Computed values

In the lab, TiO2 (P42/mnm) shows a volume of 10.39 Å³/atom (300 K, diffraction). GFN1-xTB (tight binding) predicts that bronze-phase TiO2 has a V/N of 10.6 Å³ per atom.